First-principles data

When MgP2Sn (R3m) is calculated with DFT (PBEsol), the volume is 24.9 Å³ per atom. When As4Ba3Sn2 (P21/c) (ε_[001] = +2.4%, uniaxial) is calculated with PET-MAD-S 1.6+D3(BJ) (machine-learned potential), the volume is 33.1 Å³ per atom. Experimentally, unstrained As4Ba3Sn2 (P21/c) has a volume of 32.65 Å³/atom (diffraction). We ran PET-OMat-S (machine-learned potential) on GaInN2 (P3m1) and found that its volume is 13.9 Å³ per atom. We ran SevenNet-0 (machine-learned potential) on CoFe2O4 (cobalt ferrite) (Fd-3m) (+0.5% biaxial strain parallel to (001)) and found that its volume is 11.2 Å³ per atom. When Chevrel-phase LiMo6Se8 (R-3) is calculated with DFT (PBEsol), the volume is 19.7 Å³ per atom. We ran r2SCAN meta-GGA on diamond-cubic Ge (Fd-3m) and found that its volume is 22.9 Å³ per atom. Experimentally, it has a volume of 22.63 Å³/atom (298 K, diffraction). When Mn6N2PtRu (P4/mmm) is calculated with DFT (PBEsol) (remark: doubtful), the volume is 11.0 Å³ per atom. We ran DFT-LDA on AlN2Sc (P4/mmm) (-1.6% biaxial strain parallel to (110)) and found that its volume is 9.5 Å³ per atom. When Fe2O13Rb2Ta4 (C2/m) is calculated with PBE+U, the volume is 14.9 Å³ per atom. We ran DFT (PBEsol) on PtIrGeSi (Pm) and found that its volume is 15.1 Å³ per atom. We ran DFT (PBE) on GeSi2Sn (Pm) (+1.5% biaxial strain parallel to (010)) and found that its volume is 25.4 Å³ per atom. When Be2CCaS (P3m1) (+1.2% biaxial strain parallel to (0001)) is calculated with SevenNet-l3i5 (machine-learned potential), the volume is 13.3 Å³ per atom. We ran DFT (PBE) on Na (elemental sodium) (Im-3m) (external pressure of 6 GPa) and found that its volume is 25.5 Å³ per atom. In experiments on Na (Im-3m) at ambient pressure, the volume is 37.98 Å³/atom (78 K, diffraction). We ran PET-OMat-S (machine-learned potential) on AlCoNb (Amm2) (ε_[010] = +1%, uniaxial) and found that its volume is 14.3 Å³ per atom. When Al4Ti3W9 (C2) (+1.6% biaxial strain parallel to (001)) is calculated with MACE-MPA-0 (machine-learned potential), the volume is 15.9 Å³ per atom. We ran DFT (PBE) on Ge5Ho2Ni3 (Ibam) and found that its volume is 16.5 Å³ per atom. We ran PET-OMAD-S (machine-learned potential) on PtNiSi2 (Pmc21) (-1.5% uniaxial strain along [001]) and found that its volume is 13.3 Å³ per atom. When TiO (titanium(II) oxide) (P42/mmc) (external pressure of 10 GPa) is calculated with MACE-MPA-0 (machine-learned potential) (remark: doubtful: it relaxed to a cell whose proportions differ from the given one's by over 8%), the volume is 11.2 Å³ per atom. In the lab, TiO (Fm-3m) at ambient pressure shows a volume of 9.11 Å³/atom (diffraction). We ran rev-vdW-DF2 on InAl3B2N6 (Cm) and found that its volume is 11.8 Å³ per atom. When w-boron nitride is calculated with DFT (PBEsol), the volume is 5.9 Å³ per atom. Experiment gives BN (F-43m) a volume of 5.91 Å³/atom (diffraction). When Pb3Hf3N8 (Imm2) is calculated with DFT (PBE), the volume is 14.7 Å³ per atom. We ran r2SCAN meta-GGA on SnC (P63mc) (at 12 GPa) and found that its volume is 14.9 Å³ per atom. We ran DFT (PBEsol) on BaMnO3 (barium manganese trioxide) (P63mc) (+1.5% biaxial strain parallel to (0001)) and found that its volume is 13.8 Å³ per atom. When unstrained BaMnO3 (P63/mmc) is measured, the volume is 13.54 Å³/atom (diffraction). When B4Pt5 (P63/mmc) is calculated with DFT (PBEsol), the volume is 11.5 Å³ per atom. We ran PBE+D3(BJ) on AgAsSr (P63/mmc) and found that its volume is 24.2 Å³ per atom. Experiment gives AgAsSr (P63/mmc) a volume of 24.55 Å³/atom (diffraction). We ran DFT (PBEsol) on MgSeTeZn (Pmm2) (+0.5% biaxial strain parallel to (001)) and found that its volume is 27.3 Å³ per atom. We ran rev-vdW-DF2 on Se4TaW (P-6m2) and found that its volume is 21.3 Å³ per atom. When cubic tungstia is calculated with DFT (PBEsol) (remark: doubtful: two programs disagree under PBEsol), the volume is 13.8 Å³ per atom. Measurements on WO3 (P21/c) find a volume of 13.22 Å³/atom (diffraction). When N3Sc2Y (P4/mmm) (+1.5% biaxial strain parallel to (100)) is calculated with PET-MAD-S 1.6 (machine-learned potential), the volume is 12.8 Å³ per atom. When GeNiPtSi (Pm) (-1.5% biaxial strain parallel to (001)) is calculated with DFT (PBE), the volume is 14.4 Å³ per atom. We ran GFN1-xTB (tight binding) on CuAu-ordered InGaP2 (P-4m2) and found that its volume is 24.1 Å³ per atom. We ran DFT (PBEsol) on KLaMg2O4 (P4/mmm) (-1.5% biaxial strain in the (001) plane) and found that its volume is 14.2 Å³ per atom.